Calculated properties

Crystal & Symmetry & System & measured & Method & Remark & Static dielectric constant \\
\hline
trigonal SrSbAsO$_6$ & P312, no. 149 & - & - & DFT (PBEsol) & - & 10.1 \\
monoclinic MgZn$_7$S$_4$O$_4$ & Cm, no. 8 & - & - & r2SCAN meta-GGA & - & 9.4 \\
tetragonal K$_2$TeBr$_4$I$_2$ & I4/m, no. 87 & +1.5% biaxial strain in the (001) plane & - & DFT (PBEsol) & - & 10.2 \\
cubic diamond (C) & - & - & static permittivity 5.68 (diamond, at 1 GHz) & r2SCAN meta-GGA & - & 5.8 \\
tetragonal In$_2$Al$_3$PAs$_4$ & I-4m2, no. 119 & at 8 GPa & - & r2SCAN meta-GGA & - & 10.8 \\
monoclinic Ca$_3$Al$_2$GaSi$_2$NbO$_{14}$ & C2, no. 5 & - & - & DFT (PBEsol) & - & 21.8 \\
tetragonal CaWO$_4$ & I4$_1$/a, no. 88 & +2% uniaxial strain along [001], other dimensions held & unstrained CaWO4 (I41/a): static permittivity 10.7 (powder, microwave permittivity measurement) & DFT (PBEsol) & - & 11.5 \\
tetragonal Rb$_2$GeF$_4$Br$_2$ & I4/mmm, no. 139 & +2.25% biaxial strain in the (100) plane, other dimensions held & - & DFT (PBEsol) & - & 5.3 \\
monoclinic Rb$_2$LaYTe$_4$ & P2/m, no. 10 & - & - & r2SCAN+D3(BJ)-ATM & - & 11.4 \\
BeZn3S4 & P-43m & +1.6% uniaxial strain along [001], other dimensions held & - & DFT (PBEsol) & - & 8.8 \\
monoclinic Ba$_3$Sr$_3$AsP$_2$Br$_3$ & Cm, no. 8 & - & - & DFT (PBEsol) & doubtful & 13.8 \\
27R-SiC & R3m, no. 160 & -1.6% biaxial strain in the (0001) plane & unstrained SiC (4H, P63mc): static permittivity 10.1 & r2SCAN meta-GGA & - & 9.8 \\
orthorhombic ZnSiAs$_2$ & Pna2$_1$, no. 33 & - & - & DFT (PBEsol) & doubtful & 14.0 \\
LiCl & P63/mmc & - & LiCl (Fm-3m): static permittivity 11.05 (298 K, at 2 MHz) & DFT (PBEsol) & - & 10.0 \\
rhombohedral Na$_2$CaGeCl$_6$ & R3, no. 146 & - & - & r2SCAN meta-GGA & - & 14.5 \\
cubic ZnIr$_2$S$_4$ & Fd-3m, no. 227 & - & - & DFT (PBEsol) & doubtful & 13.6 \\
rhombohedral CdHfN$_2$ & R-3m, no. 166 & +0.8% biaxial strain in the (0001) plane & - & DFT (PBEsol) & doubtful: two programs disagree under PBEsol & 73.7 \\
LaAgOSe & P4/nmm & +2% uniaxial strain along [001] & - & r2SCAN+D3(BJ)-ATM & - & 21.3 \\
monoclinic Sn$_2$Nb$_2$O$_7$ & C2/m, no. 12 & - & - & DFT (PBEsol) & - & 46.3 \\
Rb2LiTcO4 & I-4 & - & - & r2SCAN meta-GGA & doubtful & 8.8 \\
trigonal Mg$_4$SiGeO$_8$ & P3m1, no. 156 & - & - & r2SCAN meta-GGA & - & 7.8 \\
hexagonal InGaO$_3$ & - & -2.25% uniaxial strain along [11-20], other dimensions held & - & r2SCAN meta-GGA & - & 11.3 \\
orthorhombic Rb$_2$Li$_2$MgZnSe$_4$ & C222, no. 21 & - & - & r2SCAN+D3(BJ)-ATM & - & 8.5 \\
cubic LiHfIrGe & F-43m, no. 216 & - & - & DFT (PBEsol) & - & 26.6 \\
monoclinic Sn$_2$Cd$_2$SeTe$_3$ & Pm, no. 6 & - & - & r2SCAN meta-GGA & doubtful & 20.4 \\
trigonal MgZn$_5$S$_4$Se$_2$ & P3m1, no. 156 & - & - & r2SCAN meta-GGA & - & 8.5 \\
Cs2CoS2F & P-3m1 & +2.25% uniaxial strain along [0001], other dimensions held & - & r2SCAN meta-GGA & - & 11.2 \\
tetragonal K$_4$H$_3$F & I4/mmm, no. 139 & - & - & r2SCAN+D3(BJ) & - & 6.5 \\
orthorhombic ordered Mg$_{0.5}$Hg$_{0.5}$S & Pmc2$_1$, no. 26 & - & - & DFT (PBEsol) & doubtful & 11.3 \\
rhombohedral Na$_2$TlBiI$_6$ & R3, no. 146 & - & - & DFT (PBEsol) & - & 12.6 \\
orthorhombic ordered Hf$_{0.5}$Zr$_{0.5}$O$_2$ & Pmn2$_1$, no. 31 & - & Hf0.5Zr0.5O2 (alloy): static permittivity 61 (10 nm film, 1 kHz, zero bias, oxygen-deficient (0.1 s ozone dose), mixed orthorhombic/tetragonal, small-signal capacitance) & r2SCAN meta-GGA & - & 27.1 \\
Cs₄TeSeS₄ & Cm, monoclinic & - & - & r2SCAN+D3(BJ)-ATM & - & 7.7 \\